Simulation summary

Calculations on a sheet of Ga2SeS with HSE06 yield a calculated E_gap of 2.72 eV.
Calculations on platinum (Pt) (space group Fm-3m, no. 225) with PBE (remark: doubtful) yield a mean density of states in a window of roughly ±0.4 eV centred on EF of 1.564 states/eV per atom.
With r2SCAN+rVV10, we obtain for an ultrathin sheet of GST-124 (GeSb2Te4) (space group R3m, no. 160) (layer number N = 1) (remark: doubtful) a valence band maximum below the vacuum level of 5.25 eV.
With PBEsol, we obtain for PbCdSe2 (space group R-3m, no. 166) a frequency of the lowest Γ-point optical mode (negative values denote imaginary frequencies) of 62.31 1/cm.
In the lab, Cs2PtCl6 (Fm-3m) shows a refractive index of 1.757 (on a powder). Calculations on vacancy-ordered double perovskite caesium hexachloroplatinate (space group Fm-3m, no. 225) with PBEsol yield a mean electronic dielectric constant ε∞ of 3.237, an orientationally averaged refractive index in the long-wavelength limit of 1.799 and a refractive index difference ne − no of 0.000.
With HSE06@PBE, we obtain for the (010) face of Ge2N2O (space group Cmc2_1, no. 36) (5.8 Å thick film) an E_vac − E_CBM of 4.67 eV.
With PBE, we obtain for the (11-20) surface of SnGe3 (space group R3m) (6.4 Å film, hydrogen-capped) a nucleus-to-nucleus film thickness excluding hydrogen atoms of 4.318 angstrom and a minimum pair distance r_min (H atoms omitted) of 2.475 angstrom.
Calculations on NaNdS2 (space group R-3m, no. 166) with r2SCAN yield a highest spin magnetic moment among all atomic sites of 3.002 μB.
Calculations on In substituting for Sn (site 2 of 2) in Zr2Sn2S7Se (space group P3m1) (1 in 6) with r2SCAN+D3(BJ) (remark: doubtful: the moment doesn't fit the electron count, so bands are partly filled on this k-mesh) yield a total magnetic moment per cell of 0.865 μB and a highest spin magnetic moment among all atomic sites of 0.096 μB.
With HSE06@PBE, we obtain for the (010) face of strontium sulphite (SrSO3) (space group P2_1/m, no. 11) (7.9 Å thick film) a valence band maximum below the vacuum level of 6.72 eV.
With PBEsol, we obtain for Fe3Co2Ni (space group P4/mmm) a mean density of states in a window of roughly ±0.2 eV centred on EF of 1.037 states/eV per atom, a spin polarization P close to the Fermi level of -72.64 % and a highest spin magnetic moment among all atomic sites of 2.728 μB.
Calculations on CaMg3F8 (space group Pm-3m, no. 221) with MACE-MPA-0 (machine-learned potential) yield an atomic volume of 11.2 Å³/atom.